Simulation summary

[SOGGA] SrTiF6 (strontium titanium fluoride) (space group R-3m, no. 166), ε_biax = -2.25% in the (0001) plane: ε(0) = 19
[PBEsol] CuHg2ScSe4 (space group I-4) (remark: doubtful): ε(0) = 18
[PBEsol] SrMg2H6 (strontium magnesium hydride) (space group P4/mmm, no. 123): ε(0) = 10
[r2SCAN] tetragonal YNbO4, under uniaxial strain of +1.5% in the [001] direction: ε(0) = 18
[r2SCAN] Cd2Br3Cl3 (space group C2, no. 5), pressure: 1 GPa: ε(0) = 8
[r2SCAN] Rb3WO3F3 (space group R3, no. 146): ε(0) = 7
[PBEsol] Ba2MgCl6 (barium magnesium chloride) (space group P-62m, no. 189): ε(0) = 18
[PBEsol] GaGeO3 (space group P-31m, no. 162), under uniaxial strain of -2.4% in the [11-20] direction: ε(0) = 10
[PBEsol] Al5P2AsN2 (space group I-4m2, no. 119), pressure: 6 GPa: ε(0) = 12
[r2SCAN] CsMgAgSe2 (cesium magnesium silver selenide) (space group Cmme, no. 67): ε(0) = 9
[PBEsol] MgZn4Se3Te2 (space group Cm, no. 8), ε_biax = -2% in the (001) plane (remark: doubtful): ε(0) = 10
[PBEsol] B4P2AsSb (space group P-4m2, no. 115) (remark: doubtful): ε(0) = 11
[PBEsol] wurtz-stannite Ag2CdSiS4, ε_biax = -2.4% in the (010) plane (remark: doubtful): ε(0) = 10
[N12] Be4Se3O (space group P-43m, no. 215): ε(0) = 8
[r2SCAN] CuAlS2 (copper aluminum sulfide) (space group P63/mmc, no. 194), uniaxially strained by +2.4% along [11-20], zero transverse strain: ε(0) = 9 [experiment: unstrained CuAlS2 (I-42d): static permittivity = 7]
[PBEsol] MgCdSe2 (magnesium cadmium selenide) (space group P-4m2, no. 115), ε_biax = -0.75% in the (100) plane: ε(0) = 9
[r2SCAN] Sc2O3 (scandium oxide) (space group C2/m, no. 12): ε(0) = 19 [experiment: Sc2O3 (Ia-3): static permittivity = 14]
[PBEsol] AgTaO3 (space group C2/m), -0.8% biaxial strain in the (010) plane: ε(0) = 14 [experiment: unstrained AgTaO3 (R3c): static permittivity = 150 (powder, dielectric measurement at 1 MHz)]
[r2SCAN] AgAlGeO4 (space group I-4, no. 82): ε(0) = 7
[PBEsol] BaZrF6 (barium zirconium fluoride) (space group Fm-3m, no. 225): ε(0) = 6
[PBEsol] CsKH2S2 (space group Pm, no. 6), ε_biax = +1% in the (100) plane: ε(0) = 10
[r2SCAN+D3(BJ)-ATM] CsLuS2 (space group P63/mmc): ε(0) = 11
[PBEsol] HgInI (mercury indium iodide) (space group F-43m, no. 216): ε(0) = 17
[r2SCAN] SrAl4S7 (strontium aluminum sulfide) (space group C2/c, no. 15), uniaxially strained by +2% along [010], zero transverse strain: ε(0) = 9